A (100)-oriented surface of Sn₂Au₂Ba (space group P4/nmm, No. 129) (thickness t = 7.1 Å) was studied in LDA (remark: doubtful: it includes the strain energy of another functional's geometry), where its specific surface energy equals 1.0 J m⁻².

Within rVV10, Si substituting for Ga (14-fold site) in ScCoGa3 (space group Pm-3m) (1 in 18) is found to have a substitution energy of 0.2 eV.

A neutral Ta vacancy (V_Ta) (next to 4 C and 2 N) in WTa₄C₂N₃ (space group Cm, No. 8) (30 atoms/cell) was studied in r2SCAN+SOC, where its average DOS within approximately ±0.4 eV of the Fermi level equals 0.315 states/eV per atom.

Measurements on AgCl (Fm-3m) find an ionisation energy of 6 eV (photoemission threshold). A (110)-oriented surface of silver(I) chloride (space group P4₂/mnm, No. 136) (thickness t = 12.5 Å) was studied in PBEsol (remark: doubtful: the cells may differ in a second way, such as a distortion that only some of them made, so their differences needn't come from the stated change), where its IP equals 6.3 eV.

A neutral N vacancy (V_N) (next to 2 Al and 4 Sc) in ordered Sc₀.₈Al₀.₂N (space group I4/m, No. 87) (30 atoms/cell) was studied in WC (remark: doubtful), where its total spin magnetic moment of the cell equals 0.001 μB and its largest atomic spin magnetic moment equals 0.000 μB.

Within PBEsol, Li12BiSb3 (space group Imm2) is found to have a directionally averaged hole effective mass (harmonic mean) of 0.379 m0 and a ΔE_mix vs. P63/mmc Li₃Bi and P63/mmc Li₃Sb of 0.824 meV atom⁻¹.

Within r2SCAN, NiPdV₂ (space group Cmmm, No. 65) is found to have a calculated density of 8.703 g cm⁻³, a nearest-neighbor distance averaged over all atoms of 2.572 Å and a mean bond length at the Ni site for 12-fold coordination of 2.623 Å.

A (101)-oriented surface of Mn₅V₄Nb (space group P4/mmm, No. 123) (thickness t = 5.6 Å) was studied in HSE06, where its calculated energy band gap equals 0.0 eV.

Within PBEsol, a neutral N vacancy (site 3 of 5) in In4GaN5 (space group R3m) (30-atom cell, from the pure elements) is found to have an E_form of 1.4 eV.

Within WC, Al-site Cd (Cd_Al) (site 1 of 2) in Al₄Cu₁₅Ag (space group P4/mmm, No. 123) (Cd doping level: 25%) is found to have an average DOS within approximately ±0.4 eV of the Fermi level of 0.320 states/eV per atom.

Ru₃V (space group P6₃/mmc, No. 194) was studied in r2SCAN, where its average DOS within approximately ±0.2 eV of the Fermi level equals 1.322 states/eV per atom.

Within SCAN+rVV10, a freestanding sheet of ordered MoS₀.₅Se₀.₅Te (space group Cm, No. 8) (2-layer) (remark: doubtful) is found to have an IP of 5.3 eV.

A film, in (10-11) orientation, of In₄PdPt₂ (~7 Å thick, indexed on the ordered crystal's axes, outermost In replaced by Ga) was studied in r2SCAN, where its average DOS within approximately ±0.2 eV of the Fermi level equals 0.362 states/eV per atom.

Within rVV10, CoTaTe₅ (space group Cmcm, No. 63) is found to have a bulk modulus K of 40 GPa.

PdK₂H₆ (space group Fm-3m, No. 225) was studied in LAK, where its atomic volume equals 15 Å3/atom.

A sheet of Mo2S3Se (space group Pmc21) (3 layers) was studied in HSE06+D3 (remark: doubtful), where its CBM depth below vacuum equals 4.9 eV.

InAuNi₂ (space group I-4m2, No. 119) was studied in HSE06 (remark: doubtful: it includes the strain energy of another functional's geometry), where its formation enthalpy equals -0.1 eV atom⁻¹.

Mg-site Mn (Mn_Mg) (next to 4 Mg and 12 Zn) in Zn₈IrMg₃ (space group P3m1, No. 156) (on 1 of 9 sublattice sites) was studied in r2SCAN, where its substitution energy equals -0.1 eV.

ThZn4 (space group I4/mmm) was studied in r2SCAN, where its average DOS within approximately ±0.4 eV of the Fermi level equals 0.503 states/eV per atom.

Ba4Zn2In (space group R-3m) was studied in MS-PBEl, where its average DOS within approximately ±0.2 eV of the Fermi level equals 0.894 states/eV per atom.

When FeNi3 (Pm-3m) is measured, the ordered moment is 2.75 μB (for Fe, neutron diffraction). Within SOGGA, FeNi₃ (space group P4/nmm, No. 129) is found to have an average DOS within approximately ±0.2 eV of the Fermi level of 1.296 states/eV per atom, a DOS spin polarization near EF of -68.35 % and a largest atomic spin magnetic moment of 2.526 μB.

Within PBEsol, AuRu₂Ti₃ (space group P4/mmm, No. 123) is found to have a formation enthalpy of -0.6 eV atom⁻¹.

magnesium aluminum oxide (space group I4₁/amd, No. 141) was studied in PBE0-1/3, where its calculated maximum gap around the Fermi energy equals 8.787 eV and its calculated energy of the lowest unoccupied state relative to the highest occupied state equals 8.787 eV.

Rh₈Ru (space group I4/mmm, No. 139) was studied in PBEsol, where its atomic volume equals 13 Å3/atom.